Computed values

When orthorhombic Sn5PbPt3 (space group #64) is calculated with r2SCAN, the net magnetic moment μ is 0.00 μB/atom.

We ran r2SCAN+U on monoclinic wolframite-type CuWO4 (space group P2/c) and found that its ρ is 7.90 g/cc and its E_hull (compound itself excluded from the hull) is 11 meV atom⁻¹. Measurements on CuWO4 (P-1) find a density of 7.5 g/cm³ (298 K).

When LuScN2 (space group R-3m) is calculated with DD-r2SCANH with spin-orbit coupling, the energy by which the lowest direct gap exceeds the band gap with the DD-r2SCANH functional is 0.83 eV.

When tetragonal NiMgLi2As2 (space group #122) is calculated with r2SCAN+rVV10, the cell volume per atom is 17.2 Å^3/atom.

We ran HSE06 on Ba2ScZrO5F (space group P4mm) and found that its net magnetic moment μ is 0.00 μB/atom.

We ran r2SCAN+U on rhombohedral Ca2Fe2O5 (dicalcium ferrite) (space group #166) and found that its maximum on-site magnetic moment is 3.70 μB, its magnetization is 0.00 T and its E(lowest non-FM order) − E(FM) is -122 meV per magnetic atom. In experiments on Ca2Fe2O5 (Pnma), the ordered moment is 4.5 μB (for Fe, 4.2 K).

When the (100) cubic GaNiGe surface (space group #216) (no spin) is calculated with r2SCAN, the vacuum work function is 4.47 eV.

When CaC2-type barium dioxide is calculated with r2SCAN+rVV10, the cell volume per atom is 16.4 Å^3/atom. Experiment gives it a volume of 16.52 Å³/atom (diffraction).

We ran r2SCAN on hexagonal In3Tm5 (space group #193) (remark: 4f moments left out) and found that its net magnetic moment μ is 0.00 μB/atom.

We ran r2SCAN+rVV10 on monoclinic Al3SbBr6 (space group #4) and found that its cell volume per atom is 32.5 Å^3/atom.

When a silicon substitutional on phosphorus in monoclinic AgLiP2S6 (space group #12) is calculated with the study of a defect (r2SCAN+rVV10, against HSE06's band edges), the mid-gap defect formation energy in the most favourable chemical-potential limit is 0.29 eV.

When monoclinic Tl(OH)F2·H2O (space group #8) is calculated with r2SCAN+rVV10, the cell volume per atom is 9.3 Å^3/atom.

We ran r2SCAN+U on palmierite-type barium orthovanadate and found that its bulk modulus B0 is 79 GPa.

When the (001) surface of NaCdAlP2 (space group P2/m) is calculated with r2SCAN, the VBM depth below vacuum is 2.45 eV.

We ran r2SCAN on the (332) tetragonal PbSiO4 surface (space group #141) and found that its surface formation energy is 0.93 J/m^2.

We ran r2SCAN on rhombohedral Li2MoO4 (lithium orthomolybdate) (space group #148) and found that its EST (hole) is 0.67 eV and its depth of the hole polaron level is 1.72 eV.

We ran r2SCAN+rVV10 on rhombohedral Al2CaTe4 (space group #166) and found that its sliding energy barrier is 1.64 meV Å⁻² and its interlayer slip barrier (harder-to-shear interface if there are two) is 1.64 meV Å⁻².

When the (100) cubic Mn4Cu3NaO12 surface (space group #204) is calculated with r2SCAN, the surface formation energy is 1.36 J/m^2.

We ran r2SCAN on a neutral nitrogen vacancy in rhombohedral TiHf3N4 (space group #166) and found that its total magnetic moment difference (cell with one vacancy minus perfect cell) is 0.00 μB.

When B5As3S3 (space group Cc) is calculated with r2SCAN+rVV10, the cell volume per atom is 13.9 Å^3/atom.

We ran r2SCAN on the (118) surface of RuIr2Zn9 (space group I4/mmm) and found that its vacuum work function is 4.65 eV.

When the (112) orthorhombic Pd3Se surface (space group #63) is calculated with the study of adsorption in BEEF-vdW (on RPBE's structures), the BEEF-vdW uncertainty in the adsorption energy of CH3 is 0.37 eV.

When orthorhombic Ca3AsN is calculated with r2SCAN, the modulus of rigidity is 50 GPa and the Young's modulus E is 119 GPa.

When monoclinic TaHfSrNaO6 (space group #4) is calculated with HSE06, the E_f is -3.11 eV per atom.